| compound | space group | system | theory | remark | result | measured |
|---|---|---|---|---|---|---|
| CdZn2In2O6 | R3m | - | PBEsol | - | Debye temperature Θ_D from the average sound velocity 337.3 K | - |
| chalcopyrite copper gallium diselenide | - | - | MS1 | - | average volume per atom 22.0 Å³ per atom | volume = 21.76 Å³/atom (293 K, diffraction) |
| AgNaTe | P63/mmc | - | SevenNet-l3i5 (machine-learned potential) | - | polycrystalline shear modulus in the Voigt-Reuss-Hill approximation 10.47 GPa; E_Hill 28.12 GPa; elastic constant C11 70.91 GPa; elastic constant C12 44.38 GPa; elastic constant C13 18.10 GPa; elastic constant C33 23.98 GPa | - |
| D022 VNi3 | I4/mmm | - | HSE06 | without LO-TO splitting | highest Γ-point phonon frequency 286 cm⁻¹ | - |
| TiWS2Te2 | P-6m2 | -2% uniaxial strain along [11-20] | HSE06 | - | largest on-site spin moment 0.094 μ_B | - |
| Co4CuTa | F-43m | - | TM | - | mean density of states in a window of roughly ±0.2 eV centred on E_F 1.026 states/eV per atom; electron spin polarization in an energy window around E_F -39.86 %; largest on-site spin moment 0.889 μ_B | - |
| Mo3Ti5 | Pmm2 | - | EAM (force field) | - | polycrystalline shear modulus in the Voigt-Reuss-Hill approximation 66.76 GPa; E_Hill 175.3 GPa; VRH Poisson's ratio 0.313; longitudinal sound velocity v_l (polycrystalline) 6.118 km/s; isotropic aggregate V_S 3.192 km/s; Debye temperature Θ_D from the average sound velocity 415.9 K | - |
| Pt3Rh | P4/mmm | - | r2SCAN | - | E_form -0.01 eV atom⁻¹ | - |
| Ta2W7 | P-3m1 | - | r2SCAN | - | computed band gap 0.00 eV | - |
| Pt4GeSi | P4/mmm | - | HSE06 | - | softest optical mode frequency at q = 0 (negative if unstable) 73.28 cm⁻¹ | - |
| HfMnIrRh | F-43m | - | r2SCAN | - | E_form -0.84 eV atom⁻¹ | - |
| Sn2Hf | I4/mmm | in the unit cell of NbSn2 | HISS | - | mean density of states in a window of roughly ±0.2 eV centred on E_F 0.660 states/eV per atom; mean Fermi velocity ⟨v_F⟩ 6.667 10⁵ m/s | - |
| Ta2NbPt | Fm-3m | - | PBEsol | - | incompressibility 232 GPa | - |
| IrBaBr6 | R-3m | - | HSE06 | - | E_form -1.07 eV atom⁻¹ | - |
| Au2Pt4MnMgN2 | I4/mmm | - | r2SCAN | not the ground state | average volume per atom 14.2 Å³ per atom | - |
| ZnMg3Se4 | R-3m | - | mBEEF | - | E_form -1.08 eV atom⁻¹ | - |
| TiRh2 | P63/mmc | - | HSE06 | - | computed band gap 0.00 eV | - |
| WVTi | P4/nmm | - | HSE06 | - | computed band gap 0.00 eV | - |
| NiBaSe3 | P63/mmc | - | r2SCAN | - | mean density of states in a window of roughly ±0.2 eV centred on E_F 0.457 states/eV per atom | - |
| Au5YAs | P4/mmm | - | r2SCAN | - | crystallographic density D_x 13.50 g/cc; average nearest-neighbor distance ⟨d_NN⟩ 2.819 angstrom; unit cell dimension a 4.329 angstrom; lattice constant c 7.538 angstrom; mean distance between the Au site and its first-shell neighbors 2.911 angstrom | - |
| ZnCaOTe | P63mc | in the unit cell of SrZnOTe | HSE06 | - | computed band gap 2.46 eV | - |
| Cu2GeSSe2 | Cmc21 | - | HSE06 | doubtful | hole effective mass m_h* harmonically averaged over directions 0.567 mₑ | - |
| Os2N | P63/mmc | - | HSEsol | - | average volume per atom 10.9 Å³ per atom | - |
| Ag2CuCoBa4N2 | I4/mmm | - | HSE06 | - | E_form -0.16 eV atom⁻¹ | - |
| TlLaK2I6 | R3 | in the unit cell of K2YTlI6 | r2SCAN | - | average nearest-neighbor distance ⟨d_NN⟩ 3.248 angstrom; mean La-site bond distance (CN = 6) 3.172 angstrom | - |
| LuBiO4 | C2/c | - | r2SCAN+D3(BJ)-ATM | - | average electron effective mass 0.29 mₑ | - |
| VNbNiO6 | P1 | - | BEEF-vdW | - | E_form -2.10 eV atom⁻¹ | - |
| AlGaSb2 | R3m | at 1 GPa | PET-OMAD-S (machine-learned potential) | - | average volume per atom 28.3 Å³ per atom | - |
| Au2ZnSiTe4 | I-42m | - | PET-OMat-S (machine-learned potential) | - | average volume per atom 30.3 Å³ per atom | - |
| CoRuScP2 | I-4m2 | - | PET-OMat-S (machine-learned potential) | - | incompressibility 178 GPa | - |
| Fe2Ni2Al | R-3m | - | r2SCAN | - | average volume per atom 11.6 Å³ per atom | - |
| Bi3Pt4Sc4Sb | P-43m | - | r2SCANh | doubtful: it includes the strain energy of another functional's geometry | ΔE_mix vs. F-43m ScPtSb and F-43m ScPtBi 2.149 meV per atom | - |